{"formula": "Pd2InAl", "sg": "P4/mmm", "xc": "MACE-MPA-0 (machine-learned potential)", "volume [Å3/atom]": 16.2}
{"formula": "CdSc3N", "sg": "Pm-3m", "xc": "MACE-MPA-0 (machine-learned potential)", "volume [Å3/atom]": 17.9}
{"formula": "SrMg2Ti2O7", "sg": "Imm2", "case": "at 12 GPa", "xc": "PBEsol", "volume [Å3/atom]": 10.2}
{"formula": "ScGaAl2N4", "sg": "Cmmm, orthorhombic", "xc": "PET-OMAD-S (machine-learned potential)", "volume [Å3/atom]": 9.4}
{"formula": "rhombohedral tungsten disulfide", "case": "+2.4% strain applied along the [1-100] axis", "xc": "GFN1-xTB (tight binding)", "remark": "doubtful: it relaxed to a cell whose proportions differ from the given one's by over 8%", "volume [Å3/atom]": 17.2, "experiment": "unstrained WS2 (R3m): volume 17.74 Å³/atom (diffraction)"}
{"formula": "ScSbS", "sg": "P4/nmm, tetragonal", "xc": "HSE06", "volume [Å3/atom]": 22.4}
{"formula": "SnHg2ZnTe4", "sg": "Pmm2", "xc": "HSE06", "volume [Å3/atom]": 36.1}
{"formula": "Sc2O2Se", "sg": "P-3m1", "xc": "LDA", "volume [Å3/atom]": 13.6}
{"formula": "HfCuZn", "sg": "Immm", "xc": "PET-OMAD-S (machine-learned potential)", "volume [Å3/atom]": 15.2}
{"formula": "Co2Zn2Si", "sg": "P-3m1", "xc": "MACE-MPA-0 (machine-learned potential)", "volume [Å3/atom]": 13.2}
{"formula": "Sc2CoNi5B4", "sg": "Cmmm, orthorhombic", "xc": "PBEsol", "volume [Å3/atom]": 10.1}
{"formula": "Ir2Ni", "sg": "P-3m1, trigonal", "case": "+1% strain applied along the [11-20] axis", "xc": "HISS", "volume [Å3/atom]": 13.4}
{"formula": "SrSi2 (strontium disilicide)", "sg": "P6_3mc, hexagonal", "xc": "SOGGA", "volume [Å3/atom]": 23.5, "experiment": "SrSi2 (P4332): volume 23.04 Å³/atom (diffraction)"}
{"formula": "B20 PtAl", "sg": "P2_13, cubic", "xc": "EAM (force field)", "volume [Å3/atom]": 15.3}
{"formula": "Be3HgS3Se", "sg": "P3m1", "xc": "PBEsol", "volume [Å3/atom]": 17.4}
{"formula": "SrMg3O4", "sg": "Cmmm", "xc": "r²SCAN", "volume [Å3/atom]": 11.3}
{"formula": "V2PdAgS4", "sg": "P-3m1, trigonal", "xc": "r²SCAN", "volume [Å3/atom]": 16.5}
{"formula": "α-tungsten monoboride", "sg": "I4_1/amd, tetragonal", "xc": "PBEsol", "volume [Å3/atom]": 10.3, "experiment": "volume 10.27 Å³/atom (diffraction)"}
{"formula": "Zr2AgAl", "sg": "P4/mmm, tetragonal", "case": "+0.5% strain applied along the [110] axis", "xc": "MS-B86bl", "volume [Å3/atom]": 19.4}
{"formula": "BaPtSbGe2", "sg": "Fmm2, orthorhombic", "xc": "HSE06", "volume [Å3/atom]": 23.4}
{"formula": "CaZnP", "sg": "C2/m, monoclinic", "case": "+1% strain applied along the [010] axis", "xc": "LDA", "volume [Å3/atom]": 19.9}
{"formula": "alpha-calcium fluoride", "case": "-1% strain applied along the [110] axis", "xc": "PBEsol", "volume [Å3/atom]": 13.2, "experiment": "unstrained CaF2 (Fm-3m): volume 13.50 Å³/atom (100 K, diffraction)"}
{"formula": "BaSrZn2O4", "sg": "Pmn2_1, orthorhombic", "xc": "rigid-ion Morse (force field)", "volume [Å3/atom]": 14.7}
{"formula": "HCl (hydrogen chloride)", "sg": "P6_3mc, hexagonal", "xc": "HSE06", "volume [Å3/atom]": 26.1, "experiment": "HCl (Cmc21): volume 19.77 Å³/atom (diffraction)"}
{"formula": "SiPb", "sg": "Iba2", "xc": "HSE06", "volume [Å3/atom]": 26.9}
{"formula": "MgZn3Te4", "sg": "P-4m2, tetragonal", "xc": "MS-B86bl", "volume [Å3/atom]": 30.4}
{"formula": "Pt3Al", "sg": "Pm-3m, cubic", "case": "-0.75% strain applied along the [111] axis", "xc": "MEAM (force field)", "volume [Å3/atom]": 14.5}
{"formula": "L12 Ni3Co", "sg": "Pm-3m, cubic", "xc": "r²SCAN", "remark": "doubtful: the cells may be in different spin or electronic states, so their differences needn't come from the stated change", "volume [Å3/atom]": 10.6}
{"formula": "Cs2Ag2TiS4", "sg": "C222, orthorhombic", "xc": "PET-MAD-S 1.6 (machine-learned potential)", "volume [Å3/atom]": 28.2, "experiment": "Cs2Ag2TiS4 (P42/mcm): volume 27.35 Å³/atom (153 K, diffraction)"}
{"formula": "Sc2O", "sg": "P6_3mc, hexagonal", "xc": "HSE06", "volume [Å3/atom]": 15.5}
{"formula": "wurtzite gallium phosphide", "xc": "PBEsol", "volume [Å3/atom]": 20.1, "experiment": "GaP (F-43m): volume 20.24 Å³/atom (diffraction)"}
{"formula": "Ru2Rh3Al5", "sg": "P4/mmm, tetragonal", "xc": "MACE-MPA-0 (machine-learned potential)", "volume [Å3/atom]": 13.5}